First-principles data

MACE-MPA-0 (machine-learned potential) run on HgAs2O6 (space group P-31m) finished: atomic volume = 12.1 Å³/atom; vs expt.: volume 11.28 Å³/atom (293 K, diffraction)
PBEsol run on O₄SbSc (space group I4̄, No. 82) finished: atomic volume = 26.4 Å³/atom
PBEsol run on dicopper tin trisulfide (Cu₂SnS₃) (space group Cc, No. 9), (001) plane strained biaxially by +1% finished: atomic volume = 19.9 Å³/atom; vs expt.: unstrained Cu2SnS3 (Cc): volume 20.11 Å³/atom (diffraction)
PBE+D3(BJ) run on PdSeTe (space group P3m1, No. 156) finished: atomic volume = 21.4 Å³/atom
PBE run on Cu₂GePbSe₄ (space group I4̄, No. 82), (001) plane strained biaxially by -4.5% finished: atomic volume = 25.3 Å³/atom
PBEsol run on Mg2InGa3O8 (space group R-3m), +0.8% biaxial strain in the (0001) plane finished: atomic volume = 11.2 Å³/atom
PBE run on KOSTi (space group Pmm2, No. 25) finished: atomic volume = 22.3 Å³/atom
GFN1-xTB (tight binding) run on HfTi3N4 (space group Cmmm), +2% biaxial strain in the (100) plane finished: atomic volume = 9.6 Å³/atom
SevenNet-0 (machine-learned potential) run on B₂FeNi (space group Pmn2₁, No. 31), (001) plane strained biaxially by -1% finished: atomic volume = 8.0 Å³/atom
MACE-MPA-0+D3(BJ) (machine-learned potential) run on rock-salt CaTe (space group Fm-3m) finished: atomic volume = 31.1 Å³/atom; vs expt.: volume 31.93 Å³/atom (diffraction)
PBEsol run on Ba₂CaNb₃O₉ (space group Cmmm, No. 65), uniaxially strained by -1% along [100] finished: atomic volume = 13.2 Å³/atom
PBE run on Pd₂Si₄TaTi (space group Pm, No. 6) finished: atomic volume = 15.3 Å³/atom
SevenNet-0 (machine-learned potential) run on AgIn2 (space group R3m) finished: atomic volume = 23.6 Å³/atom; vs expt.: AgIn2 (I4/mcm): volume 22.17 Å³/atom (diffraction)
PET-OMat-S (machine-learned potential) run on Al₂GaMn₂Pb (space group P4mm, No. 99) finished: atomic volume = 17.0 Å³/atom
LDA run on Mg₄SrTi (space group P6̄m2, No. 187) finished: atomic volume = 25.3 Å³/atom
MACE-MPA-0 (machine-learned potential) run on Cu₂PS₂Y (space group I4/mmm, No. 139) finished: atomic volume = 20.8 Å³/atom
PET-MAD-S 1.6 (machine-learned potential) run on CuNa₂P (space group Cmcm, No. 63), uniaxially strained by -1.2% along [100] finished: atomic volume = 19.1 Å³/atom; vs expt.: unstrained CuNa2P (Cmcm): volume 20.05 Å³/atom (diffraction)
PET-OMAD-S (machine-learned potential) run on AlAs₃GaIn (space group Cm, No. 8), ordering with Cm symmetry, 57% of pairs unlike finished: atomic volume = 24.5 Å³/atom
MACE-MPA-0 (machine-learned potential) run on delafossite-type copper tantalum nitride, (0001) plane strained biaxially by +2.4% finished: atomic volume = 13.2 Å³/atom; vs expt.: unstrained CuTaN2 (R-3m): volume 12.38 Å³/atom (293 K, diffraction)
GFN1-xTB (tight binding) run on bismuth monoselenide (BiSe) (space group F4̄3m, No. 216) finished: atomic volume = 38.1 Å³/atom; vs expt.: BiSe (Fm-3m): volume 26.87 Å³/atom (diffraction)
rigid-ion Morse (force field) run on zirconium(IV) oxide (ZrO₂) (space group P4₂/nmc, No. 137), (100) plane strained biaxially by -1.5% finished: atomic volume = 10.8 Å³/atom; vs expt.: unstrained ZrO2 (P42/nmc): volume 11.16 Å³/atom (diffraction)
PBEsol run on perovskite CaH₃Pd (space group Pm3̄m, No. 221) finished: atomic volume = 9.9 Å³/atom
PBEsol run on aluminum orthoarsenate (AlAsO₄) (space group I4̄, No. 82), uniaxially strained by -1% along [001] finished: atomic volume = 16.5 Å³/atom; vs expt.: unstrained AlAsO4 (P3121): volume 13.61 Å³/atom (173 K, diffraction)
PBEsol run on galena (PbS) (space group Fm-3m) finished: atomic volume = 25.7 Å³/atom; vs expt.: volume 26.15 Å³/atom (diffraction)
PBE run on CGe₃Sn₄ (space group P4̄3m, No. 215), 3 GPa finished: atomic volume = 24.9 Å³/atom
MACE-MPA-0 (machine-learned potential) run on NbO₆RuSr₂ (space group I4/m, No. 87), uniaxially strained by -1% along [110] finished: atomic volume = 13.0 Å³/atom
PET-MAD-S 1.6 (machine-learned potential) run on BiLa₂Sb₃ (space group Aem2, No. 39) finished: atomic volume = 31.5 Å³/atom
revPBE run on SrZn₂ (space group Fd3̄m, No. 227) finished: atomic volume = 24.1 Å³/atom; vs expt.: SrZn2 (Imma): volume 24.28 Å³/atom (diffraction)
LDA run on ScGaAl2O6 (space group R3), +2.4% biaxial strain in the (10-10) plane finished: atomic volume = 9.6 Å³/atom
PBE run on Fe₂Mn (space group Cmmm, No. 65), (001) plane strained biaxially by +0.5% finished: atomic volume = 11.3 Å³/atom
r2SCAN run on CNbTa (space group P3̄m1, No. 164), (112̄0) plane strained biaxially by +0.75% finished: atomic volume = 14.1 Å³/atom
r2SCAN+rVV10 run on InS (space group P63/mmc), started as P63/mmc finished: atomic volume = 26.4 Å³/atom; vs expt.: InS (Pnnm): volume 23.29 Å³/atom (diffraction)